DFT results

Ir2AlSi3 (No. 224) by DFT (r2SCAN) → average volume per atom 15 Å³ per atom
ThIr4B4 (No. 86) by DFT (r2SCAN) → theoretical density 14.71 g/cc, formation energy with respect to competing phases 6 meV per atom, cohesive energy per atom 7.21 eV per atom, density of states at the Fermi level 0.30 per eV per atom
KTlCuCl3 (No. 63) by rev-vdW-DF2 → theoretical density 4.45 g/cc, formation energy with respect to competing phases 6 meV per atom
Th3Cu4Sn4 (No. 71), (011) face by DFT (r2SCAN) (remark: on (011), nearest to Th) → E_ads(dissociated CH4, adjacent fragments, r2SCAN) 0.25 eV
molybdenum(VI) dichloride dioxide (No. 42) by DFT (r2SCAN) → calculated Eg 2.7 eV
LaRuSi (P4/nmm) by DFT (r2SCAN) → net magnetization 0.0 μ_B/atom
V-phase Ti4Ni4Si7, (100) face by DFT (r2SCAN) (remark: on (100), nearest to Si and Ti) → E_ads(dissociated H2, adjacent fragments, r2SCAN) -1.43 eV
BaCaSn (No. 62) by r²SCAN with spin-orbit coupling → r²SCAN band gap including spin–orbit coupling 0.47 eV
Ce2Ir5B2 (No. 166) by DFT (PBE) → average volume per atom 15 Å³ per atom; vs lab value: volume = 15.16 Å³/atom (diffraction)
ThScGe4 (Amm2), (013) surface by DFT (r2SCAN) → E_surf 1.0 J m⁻²
SrSn2Br6 (No. 12) by hybrid DFT (HSE06) → calculated Eg 3.5 eV
Ge: germanium with 2 C added and 3 Ge removed, structure 996e73 by our DFT code (PBEsol) → total energy change from the initial state -0.01 eV
Na3NiH5 (No. 63) by DFT (r2SCAN) → theoretical density 2.29 g/cc, formation energy with respect to competing phases 9 meV per atom, cohesive energy per atom 2.42 eV per atom
Si: silicon with 4 H added, structure fcde6e by our DFT code (PBEsol) → total energy change from the initial state -2.85 eV
Ta6CN2 (No. 162) by DFT (r2SCAN) → theoretical density 15.46 g/cc, formation energy with respect to competing phases 13 meV per atom, cohesive energy per atom 8.12 eV per atom, density of states at the Fermi level 0.30 per eV per atom
MgMo4B4 (No. 59), (001) face by r²SCAN+rVV10 → work function 2.8 eV
CeNiBC (No. 129) by DFT (r2SCAN) (remark: the magnetic order is undecided) → net magnetization 0.1 μ_B/atom
PbBiO(PO4) (No. 2) by DFT (r2SCAN) → ε∞ (r2SCAN) 4.06
trisodium oxybromide (No. 221) by evGW0 from r²SCAN → minimum direct band gap (evGW0) 4.77 eV
BaPdHg (P63/mmc), (0001) surface by DFT (r2SCAN) → E_surf 0.7 J m⁻²
Heusler ScPt2Sn by DFT (r2SCAN) → theoretical density 12.97 g/cc, formation energy with respect to competing phases 97 meV per atom, cohesive energy per atom 5.57 eV per atom, density of states at the Fermi level 0.47 per eV per atom
alpha-niobyl phosphate by DFT (r2SCAN) → Wulff-averaged surface energy 0.77 J m⁻², elongation of the Wulff shape 1, 5 nm particle formation energy -2.592 eV per atom
MnV2O7 (No. 5), neutral vacancy on the oxygen sublattice by r²SCAN+U → change in net magnetic moment per vacancy 2 μB
Tl2Zn3S4 (P-4m2) by DFT (r2SCAN) → ε∞ (r2SCAN) 7.46
Y3Si5 contact to 3 × 10²⁰ cm⁻³ doped Si with 1/3 monolayer of B in atomic plane 2 by PBEsol interface lineup with HSE06 bulk band edges including spin-orbit coupling → electron SBH 0.764 eV
LaRhH (No. 63), (111) face by r²SCAN+rVV10 → work function 2.5 eV
CeN (Fm-3m), no spin by DFT (PBE) → average volume per atom 16 Å³ per atom; vs lab value: CeN (Fm-3m): volume = 15.73 Å³/atom (diffraction)
Li-doped ZnTe (10^18.5 cm⁻³) grown at 1000 °C with an anion share of 1 by VASP (PBEsol) → base-10 logarithm of the hole concentration per cm³ 19.52, acceptor ionisation energy 0.0447 eV, log₁₀ solid solubility (cm⁻³) 21.12, solute supersaturation Δμ -0.788 eV
CsTh3Sb4 (No. 166) by DFT (r2SCAN) → theoretical density 7.29 g/cc, formation energy with respect to competing phases 14 meV per atom, cohesive energy per atom 4.58 eV per atom, density of states at the Fermi level 0.33 per eV per atom
NaNiP (No. 129) by r²SCAN+rVV10 → ΔHf -0.5 eV per atom
Na2BaCe2As4 (No. 166) by r²SCAN+rVV10 → theoretical density 5.08 g/cc, formation energy with respect to competing phases 47 meV per atom, cohesive energy per atom 4.02 eV per atom
Sr6Ni4Ga2O17 (No. 187), NSP calculation by r²SCAN+U → ΔHf -2.1 eV per atom